Computed values

| crystal | symmetry | case | method | remark | result | observed |
|---|---|---|---|---|---|---|
| ordered Hf$_{1.5}$Ti$_{1.5}$N$_{2}$ | R32, #155 | external pressure of 16 GPa | LDA | - | density of states within about 0.2 eV of the Fermi level 0.393 states/eV per atom | - |
| LiAg$_{2}$In | Fm-3m, #225 | lattice fixed to that of LiAg$_{2}$Ge | r2SCAN | - | density of states within about 0.2 eV of the Fermi level 0.244 states/eV per atom; mean Fermi velocity 13.71 10⁵ m/s | - |
| α-zirconium | - | - | revTPSS | - | density of states within about 0.2 eV of the Fermi level 1.074 states/eV per atom; mean Fermi velocity 3.293 10⁵ m/s; energy relative to the P6/mmm structure 7.12 meV/atom | - |
| Lu$_{4}$IrAuAg$_{2}$ | R-3m, #166 | -1.2% axial strain in the [0001] direction | LDA | - | density of states within about 0.2 eV of the Fermi level 0.566 states/eV per atom | - |
| InGaNAs | R3m, #160 | sheared by +1.5% between the [0001] and [1-100] axes | LAK | doubtful: the k-mesh, or the interpolation on it, may be too coarse | density of states within about 0.2 eV of the Fermi level 0.069 states/eV per atom | - |
| ReSTe | P-6m2 | - | PBE+D3(BJ) | - | density of states within about 0.2 eV of the Fermi level 0.874 states/eV per atom; shear modulus (Hill average) 21.65 GPa; Young's modulus (Hill average) 56.85 GPa; elastic constant C11 96.23 GPa; elastic constant C12 68.27 GPa; elastic constant C13 20.69 GPa | - |
| TaS$_{2}$ (tantalum disulfide) | - | 2D form | WC+SOC | - | density of states within about 0.2 eV of the Fermi level 0.513 states/eV per atom | - |
| SrLaFeTiO$_{6}$ | F-43m, #216 | -1.5% axial strain in the [111] direction | LAK | - | density of states within about 0.2 eV of the Fermi level 0.535 states/eV per atom; spin polarisation near the Fermi level -35.40 %; largest spin moment on one atom 2.281 μB | - |
| PtNiCu$_{3}$ | P3m1, #156 | - | PBEsol | doubtful | density of states within about 0.2 eV of the Fermi level 0.775 states/eV per atom | - |
| hexagonal close-packed lithium | - | - | BLYP | - | density of states within about 0.2 eV of the Fermi level 0.489 states/eV per atom; mean Fermi velocity 7.609 10⁵ m/s; Drude plasma energy (mean over directions) 6.581 eV; Drude plasma energy (in the basal plane) 6.578 eV; Drude plasma energy (along c) 6.587 eV; resistivity times mean free path, ρλ (mean over directions) 9.367 10⁻¹⁶ Ω m² | Li (Im-3m): plasma energy 6.4 eV (Drude fit to optical data) |
| TaAs | P63mc | - | PBEsol | - | density of states within about 0.2 eV of the Fermi level 1.105 states/eV per atom; mean Fermi velocity 4.018 10⁵ m/s | - |
| ordered Si$_{0.5}$Sn$_{0.5}$ | P3m1, #156 | - | PBE | - | density of states within about 0.2 eV of the Fermi level 0.142 states/eV per atom | - |
| TaSi$_{2}$C$_{3}$ | P3m1, #156 | (0001) plane strained biaxially by +1% | PBEsol | - | density of states within about 0.2 eV of the Fermi level 0.380 states/eV per atom; energy relative to the unstrained cell 3.354 meV/atom; mean in-plane stress, positive in tension 4.715 GPa | - |
| Li4Au2SiSn | R3m | - | revPBE | - | density of states within about 0.2 eV of the Fermi level 0.263 states/eV per atom | - |
| ordered Ta$_{0.5}$Nb$_{0.5}$P | P3m1, #156 | - | rSCAN | doubtful | density of states within about 0.2 eV of the Fermi level 0.402 states/eV per atom | - |
| NbCu2 | P6422 | at 1.5 GPa | PBEsol | - | density of states within about 0.2 eV of the Fermi level 0.672 states/eV per atom | - |